DFT-r2SCAN predicts that orthorhombic Sr2NiPdAl4 in Amm2 has a reflection dip wavelength λ_dip of 520 nm and a reflectance R(λ_dip) of 40 %.

DFT-r2SCAN gives rhombohedral Sr2Zn17 in R-3m an ε_2 at 3 eV excluding the intraband (Drude) term of 13 and an ε_2 at 5 eV excluding the intraband (Drude) term of 3.5.

Experiment gives AgCrSe2 (R3m) a smallest direct gap of 0.84 eV (film, 100 nm, optical absorption edge). DFT-HSE06 predicts that AgCrSe2 in R3m has a calculated minimum direct energy gap of 1.92 eV.

r2SCAN+rVV10 gives CsAmTe2 in R-3m a reflection dip wavelength λ_dip of 500 nm and a reflectance R(λ_dip) of 15 %.

DFT-r2SCAN predicts that orthorhombic Hf2ZrIr2In3 in Amm2 has a nearest-neighbour Hf–Ir distance of 2.76 Å, a nearest-neighbour Zr–Ir distance of 2.79 Å and a nearest-neighbour Ir–In distance of 2.94 Å.

DFT-r2SCAN predicts that monoclinic Y2Cr2C3 in C2/m has a g(E_F) of 0.38 per eV per atom.

DFT-HSE06 predicts that SrV3O8 in C2/m has a calculated bandgap of 2.40 eV.

DFT-r2SCAN gives orthorhombic Ni2IrZn8 in Cmmm a g(E_F) of 0.39 per eV per atom.